TM gives Ag2ZnSiSTe3 (Cm) an effective mass of electrons of 0.27 m_e. GGA-PBEsol gives MgVPd₂ (P4/mmm, #123) (remark: doubtful) an average band velocity magnitude at EF of 3.565 10⁵ m/s. MACE-MPA-0 (machine-learned potential) gives ZnAl₂O₄ (Cmcm, #63) a mean atomic volume of 9 A^3/atom. In experiments on ZnAl2O4 (Fd-3m), the volume is 9.44 Å³/atom (diffraction). GGA-PBEsol gives NaRhSe₂ (P3̄m1, #164) a mean atomic volume of 20 A^3/atom. GGA-PBEsol predicts that Gd₂MnFe₂ (Immm, #71) (pressure: 7.5 GPa) has a magnetization M of 2.7 Bohr magnetons per atom. MACE-MPA-0 (machine-learned potential) predicts that InAlSb₂ (Pmmn, #59) has a mean atomic volume of 26 A^3/atom. r²SCAN predicts that TiPd₃Zn₂ (P4/mmm, #123) has a formation enthalpy of -0.6 eV per atom. HSE predicts that Ba₂IrZnN (P4/mmm, #123) has a K0 of 62 GPa.